Calculated properties

[MACE-MPA-0 (machine-learned potential)] beta-gallium oxide, (100) facet, 18.2-Å-thick slab: surface energy γ = 0.44 J m-2
[DFT (PBE)] Ge1 Ir1 Rh1 Zn1 (space group F-43m), (110) facet, 4.3-Å-thick slab: WF = 4.76 eV
[DFT (PBEsol)] HfTiN2 (space group P-6m2) (remark: without LO-TO splitting): ω_max(Γ) = 691 cm^-1
[DFT (PBEsol)] MgZn3O4 (space group Amm2), (010) surface, 11.7 Å film (remark: doubtful: the gap is so narrow that the bands may be crossed or inverted): calculated smallest direct gap = 0.100 eV; vs expt.: Mg0.25Zn0.75O (alloy, wurtzite, P63mc): band gap = 3.8 eV (film, 300 K, optical absorption)
[DFT-LDA] GaSb (gallium antimonide), slab cut parallel to the (110) plane, with a thickness of about 9 Å: electron affinity (EA) = 4.25 eV
[MACE-MPA-0 (machine-learned potential)] CuGaSeTe (space group Cc), (010) surface, 12.5 Å film: surface energy γ = 0.31 J m-2
[DFT (r2SCAN)] delafossite silver gallium oxide (space group R-3m), (11-20) facet, 9.0-Å-thick slab: average nearest-neighbor distance = 1.961 Å, height difference between the highest and lowest nuclei in the film = 7.586 Å, shortest interatomic distance d_min = 1.837 Å
[DFT-LDA] InGaN2 (space group P-4m2), neutral Ga-on-In antisite, 32-atom cell: calculated largest eigenvalue gap in the neighborhood of the Fermi level = 0.211 eV, calculated electronic gap between occupied and empty levels = 0.211 eV; vs expt.: In0.5Ga0.5N (alloy, wurtzite, P63mc): band gap = 1.75 eV (film, 295 K, optical absorption)
[DFT (PBEsol)] willemite-II silicon nitride (space group I-43d): ρ_calc = 3.462 g/cm3, average nearest-neighbor distance = 1.748 Å, cell length a = 6.457 Å, mean Si–neighbor distance (4 nearest neighbors) = 1.748 Å; vs expt.: Si3N4 (phase not stated): density = 3.184 g/cm³
[PBEsol+D3(BJ)] Br2 Cl1 P3 Zn6 (space group P31m): V/N = 22.1 A^3/atom
[PBE+D3(BJ)] Mo1 O4 W1 (space group Cm), 2D slab, layer count 3: ionisation energy = 6.28 eV
[PBE+D3] Al1 Cl1 Cu1 N1 (space group P3m1), (11-20) facet, 9.7-Å-thick slab: ionisation energy = 5.05 eV
[PBEsol+D3(BJ)] BaNCSCl (space group P21/m): calculated smallest direct gap = 4.025 eV
[DFT (PBE)] TaSiC2 (space group P63mc), neutral Si-on-C antisite (3-fold site), 32-atom cell, from the pure elements: E_form = 1.71 eV
[DFT (PBEsol)] Ta1 W4 Y1 (space group F-43m), Zr_Ta center, on 1 of 4 sublattice sites: cell length a = 7.604 Å, average distance from the dopant site to its 16 nearest neighbors = 3.202 Å, change in cell volume per atom = 0.788 %
[DFT (PBE)] hexagonal Mn5Si3 (space group P63/mcm), Co substituting for Mn (8-fold site), 10% Co: cell length a = 6.878 Å, cell parameter along the c axis = 4.711 Å, average distance from the dopant site to its 8 nearest neighbors = 2.393 Å, change in cell volume per atom = -1.816 %
[DFT (r2SCAN)] WS2 (tungsten disulfide), 2D slab, in-plane strain ε_xx = ε_yy = +1.2%: ionisation energy = 5.90 eV
[WC] InCu3O2 (space group R-3m): lowest Γ-point phonon frequency excluding acoustic modes (imaginary reported as negative) = 68.30 cm^-1
[DFT (PBEsol)] tetragonal scheelite BiVO4 (space group I41/a), (001) surface, 8.7 Å film: surface energy γ = 0.46 J m-2
[PBE+D3(BJ)] KAlF4 (potassium tetrafluoroaluminate) (space group I-4m2), (100) facet, 7.3-Å-thick slab: surface energy γ = 0.32 J m-2
[SevenNet-0 (machine-learned potential)] Hf3 N4 Zr1 (space group Pm-3m): bulk modulus K = 275 GPa
[PBE+D2] Sb2Se3 (antimony selenide) (space group Pnma), 2D slab, layer count 3: electron affinity (EA) = 4.21 eV; vs expt.: Sb2Se3 (Pnma): electron affinity = 4.15 eV
[HSE06@PBE] BiSb (bismuth antimonide), slab cut parallel to the (11-20) plane, approximately 9 Å thick, with As on the outermost Sb sites (remark: doubtful: the step to a band edge, which was taken from another method's bands, may not hold here): ionisation energy = 4.73 eV
[PET-OMat-S (machine-learned potential)] Ge2 Pt1 Zr1 (space group Pmn2_1): bulk modulus K = 114 GPa